With GFN1-xTB (tight binding), we obtain for ordered GaP0.5As0.5 (P3m1) a V/N of 23.2 Å³/atom.
Calculations on FeCo3 (P4/mmm) with PBEsol yield a length of lattice vector a of 2.453 Å, a lattice parameter c of 7.028 Å, a mass density of 9.138 g/cm^3 and an average nearest-neighbor distance of 2.441 Å.
With optB88-vdW, we obtain for ScBiSe2Te (R3m) an E_f of -1.05 eV/atom.
With PBE+U, we obtain for K2NiZnF6 (P4/mmm) a highest spin magnetic moment among all atomic sites of 1.830 μB.
Calculations on Hf2ZrCN2 (C2/m) (C2/m order) with LDA (remark: doubtful: it includes the strain energy of another functional's geometry) yield an E_f of -1.84 eV/atom.
Calculations on wurtzite aluminum antimonide with PBE yield a lowest optical phonon frequency at Γ (imaginary shown as negative) of 47.37 cm⁻¹.
With PET-OMat-S (machine-learned potential), we obtain for AgCu3Ni2Sn2 (Pmm2) a V/N of 14.7 Å³/atom.
With PET-OMAD-S (machine-learned potential), we obtain for TiNbRu4Al2 (P4/mmm) ((001) biaxial strain, ε = -1%) a V/N of 13.8 Å³/atom.
Calculations on WMo3Se5Te3 (P3m1) with r²SCAN (remark: doubtful: the gap is so narrow that the bands may be inverted) yield a harmonic average of the effective mass of holes over crystal directions of 1.221 m₀.
Calculations on MgZn2Te3 (P3m1) with rSCAN yield a V/N of 30.1 Å³/atom.
With Stillinger-Weber (force field), we obtain for ordered CdS0.5Se0.5 (P-4m2) an arithmetic mean of the Voigt and Reuss shear moduli of 35.94 GPa, an isotropic Young's modulus in the Voigt–Reuss–Hill (VRH) scheme of 89.14 GPa, an elastic stiffness c11 of 107.6 GPa, an elastic stiffness c12 of 26.47 GPa, an elastic stiffness c13 of 37.36 GPa and an elastic stiffness c33 of 96.96 GPa.
Calculations on B2 YZn (Pm-3m) (-1% biaxial strain in the (111) plane) with PBE yield a mean density of states in a window of roughly ±0.2 eV centred on EF of 1.145 states/eV per atom, a mean Fermi velocity ⟨vF⟩ of 2.960 10⁵ m/s, a strain energy per atom of 1.986 meV atom⁻¹ and a ⟨σ∥⟩ (tension positive) of -1.364 GPa.
Calculations on CsAu3Se2 (P-3m1) ((10-10) biaxial strain, ε = -2.25%) with GW (G0W0@PBE) (remark: doubtful: the k-points may have missed a band edge, or a crossing of bands) yield a computed E_gap of 1.87 eV.
With r²SCAN, we obtain for Hf3Ta3BC5 (Cm) a mean density of states in a window of roughly ±0.4 eV centred on EF of 0.244 states/eV per atom.
With PBEsol, we obtain for sigma-nickel(II) pyrophosphate (remark: not the ground state) a length of lattice vector a of 4.450 Å, a b lattice parameter of 9.821 Å, a lattice parameter c of 5.179 Å, a mass density of 4.308 g/cm^3, an average nearest-neighbor distance of 1.623 Å and a β (conventional cell) of 97.15 °. When Ni2P2O7 (P21/c) is measured, a = 4.475, c = 5.212 Å (diffraction, on the paper's own axes). When Ni2P2O7 (β, C2/m) is measured, the density is 4.1698 g/cm³ (single crystal, 853 K, X-ray density, high-temperature Weissenberg X-ray).
Calculations on VNbO4 (Cmmm) (spins alternating (110) planes) with HSE03 yield a highest spin magnetic moment among all atomic sites of 1.463 μB.
Calculations on PtBi4 (P4/nbm) with PBE yield a bulk modulus B0 of 57 GPa.
With PET-MAD-S 1.6 (machine-learned potential), we obtain for GaAlNSb (Pmm2) an arithmetic mean of the Voigt and Reuss shear moduli of 36.98 GPa, an isotropic Young's modulus in the Voigt–Reuss–Hill (VRH) scheme of 96.56 GPa, a ν (Hill average) of 0.305, a polycrystalline P-wave velocity of 4.998 km/s, a polycrystalline shear wave velocity of 2.645 km/s and a θD^el of 334.3 K.
Calculations on LiAuSb (P4/nmm) with MACE-MPA-0 (machine-learned potential) yield a V/N of 23.1 Å³/atom.
With PET-OMat-S (machine-learned potential), we obtain for ordered Ta0.5Nb0.5C (Pmm2) (remark: without LO-TO splitting) an ω_max(Γ) of 547 cm⁻¹.
Calculations on CoCu4O5 (P3m1) with PET-OMat-S (machine-learned potential) yield an elastic stiffness c44 of 13.83 GPa, a ν (Hill average) of 0.431, a polycrystalline P-wave velocity of 5.293 km/s, a polycrystalline shear wave velocity of 1.848 km/s and a θD^el of 275.7 K.
Calculations on ilmenite-type magnesium metastannate (R-3) with PBE yield a length of lattice vector a of 5.329 Å, a lattice parameter c of 14.29 Å, a mass density of 5.417 g/cm^3 and an average nearest-neighbor distance of 2.063 Å. Experiment gives it a = 5.25, c = 14.09 Å (ilmenite, X-ray diffraction).
Calculations on Ni3Sn4 (C2/m) (uniaxial strain ∥ [001]: -1%) with MACE-MPA-0 (machine-learned potential) yield a strain energy per atom of 0.637 meV atom⁻¹ and a uniaxial stress (+ tensile, − compressive) of -1.132 GPa.
With PBE, we obtain for MoCoSi2 (P4/mmm) a lowest optical phonon frequency at Γ (imaginary shown as negative) of 125.9 cm⁻¹.
Calculations on Co3In2Te2 (R-3m) with PET-OMat-S (machine-learned potential) yield an arithmetic mean of the Voigt and Reuss shear moduli of 39.81 GPa, an isotropic Young's modulus in the Voigt–Reuss–Hill (VRH) scheme of 100.6 GPa, an elastic stiffness c11 of 127.9 GPa, an elastic stiffness c12 of 51.79 GPa, an elastic stiffness c13 of 44.56 GPa and an elastic stiffness c33 of 105.7 GPa.
Calculations on 2H-WSe2 (P63/mmc) with rev-vdW-DF2 yield a V/N of 20.6 Å³/atom. Experiment gives it a volume of 20.15 Å³/atom (diffraction).
With MACE-MPA-0+D3(BJ) (machine-learned potential), we obtain for ordered Mg0.5Zn0.5Al2O4 (F-43m) ((001) biaxial strain, ε = +3.6%) a V/N of 9.8 Å³/atom.
With PBE, we obtain for Mg3ZnSe4 (P3m1) a harmonic average of the effective mass of holes over crystal directions of 0.444 m₀.
With PBE, we obtain for ScAu2FeO4 (C2/m) ((001) biaxial strain, ε = +1%) a highest spin magnetic moment among all atomic sites of 3.823 μB, a strain energy per atom of 1.360 meV atom⁻¹ and a ⟨σ∥⟩ (tension positive) of 1.874 GPa.
With PBE+D3(BJ), we obtain for 6H-SiC (P63mc) (started as P63mc (form 2)) (remark: doubtful: it includes the strain energy of another functional's geometry) an E − E(R3m) of -0.01 meV atom⁻¹.
Calculations on rock-salt tantalum carbide (Fm-3m) with LDA yield an elastic stiffness c44 of 188.4 GPa, a ν (Hill average) of 0.228, a polycrystalline P-wave velocity of 6.752 km/s, a polycrystalline shear wave velocity of 4.007 km/s and a θD^el of 598.4 K. Measurements on TaC (Fm-3m) find a C44 of 190 GPa (B1, single crystal, neutron data), a Poisson's ratio of 0.24 (experiment of Brown et al. 1966) and a Debye temperature of 572 K (NaCl type, from elastic constants).
Calculations on ordered WS1.5Se0.5 (Pmm2) with r2SCAN+D3(BJ) yield a V/N of 18.6 Å³/atom.